First-principles data

Task: estimate the DFT (PBEsol) result for RbNa2OCl (P4/mbm).
Answer: onset energy of strong light absorption (abs. coeff. 10/μm) 3.686 eV, R at 589 nm 9.470 %, real refractive index (589 nm) 1.860, optical extinction coefficient at a wavelength of 589 nm 0.196, real refractive index (193 nm) 1.752 and optical extinction coefficient at a wavelength of 193 nm 0.603

Q: What does HSEsol give for Zr3Sn (P63/mmc)?
A: The cell volume per atom is 21.6 Å^3/atom.
In experiments on Zr3Sn (Pm-3n), the volume is 22.31 Å³/atom (diffraction).

Q: What does DFT (PBEsol) give for In2B2PSbAs2 (Pm) (remark: doubtful: the k-mesh, or the interpolation on it, may be too coarse)?
A: The Voigt–Reuss–Hill shear modulus is 12.38 GPa and the E_Hill is 35.19 GPa.

Q: What does DFT (PBEsol) give for BaSrCdB2O6 (Cm)?
A: The static dielectric constant is 13.3.

Task: estimate the MACE-MPA-0 (machine-learned potential) result for ScTiRuFe intermetallic (F-43m) (using the ScZrRuFe cell parameters) (remark: without LO-TO splitting).
Answer: top zone-centre optical mode 222 cm-1

Task: estimate the DFT-LDA result for BaSiClF5 (I4mm).
Answer: theoretical band gap 5.35 eV

Task: estimate the DFT-LDA result for ScAl2Si2 (scandium aluminum silicide) (P-3m1).
Answer: D(E) averaged from about 0.2 eV below to about 0.2 eV above E_F 0.370 states/eV per atom

Task: estimate the MS-B86bl result for Ti2NbC (titanium niobium carbide) (C2/m).
Answer: D(E) averaged from about 0.2 eV below to about 0.2 eV above E_F 0.847 states/eV per atom and mean magnitude of the group velocity on the Fermi surface 3.025 10⁵ m/s

Q: What does r²SCAN+SOC give for ZnRh2In intermetallic (Fm-3m)?
A: The theoretical band gap is 0.00 eV.

Task: estimate the DFT-LDA result for Ag3CuAl6 intermetallic (P-3m1).
Answer: D(E) averaged from about 0.2 eV below to about 0.2 eV above E_F 0.266 states/eV per atom

Task: estimate the hybrid DFT (HSE06) result for CsRb2Ir3S6 (cesium rubidium iridium sulfide) (Cm) (+2% (001) biaxial strain, out-of-plane dimension fixed).
Answer: lowest optical-branch frequency at the BZ center (negative for an imaginary mode) 63.48 cm-1

Q: What does GLLB-SC give for ordered Cd0.5Zn0.5Te (P3m1) (using the MgZnTe2 cell parameters)?
A: The theoretical direct band gap is 1.417 eV.

Task: estimate the DFT (r2SCAN) result for Ca3Zn5S7Se (P3m1).
Answer: cell volume per atom 23.8 Å^3/atom

Task: estimate the BEEF-vdW result for TaIrSi (tantalum iridium silicide) (F-43m).
Answer: formation energy from the elements -0.66 eV atom⁻¹

Task: estimate the DFT (PBEsol) result for Ba4AsBr5 (Immm).
Answer: cell volume per atom 38.8 Å^3/atom

Q: What does DFT (PBEsol) give for TiIrCdAl (F-43m)?
A: The harmonic average of the effective mass of holes over crystal directions is 0.735 m0, the Voigt–Reuss–Hill shear modulus is 34.60 GPa, the E_Hill is 97.29 GPa, the elastic constant C11 is 182.0 GPa and the elastic constant C12 is 167.1 GPa.